Computed values

Q: What does DFT (r2SCAN) give for SrCaTl4In2 intermetallic [I4/mmm, No. 139]?
A: The ρ_calc is 8.57 g/cm3, the energy relative to the most stable decomposition products is 74 meV atom⁻¹, the atomisation energy per atom is 2.44 eV/atom and the density of states at the Fermi level is 0.52 per eV per atom.

Q: What does r²SCAN, of the electrons alone, at long wavelengths give for Zn2(NH2)F3 [Cm]?
A: The n_max − n_min is 0.065 and the RI is 1.577.

Task: estimate the hybrid DFT (HSE06) result for thorium phosphide (Th3P4) [I-43d, No. 220].
Answer: calculated band gap 0.64 eV
When Th3P4 (I-43d) is measured, the band gap is 0.44 eV (experimental value quoted from Schoenes et al.).

Q: What does rev-vdW-DF2 give for B2 S2 Se2 W1 [P-6m2, No. 187]?
A: The net spin moment is 0.00 μ_B/atom.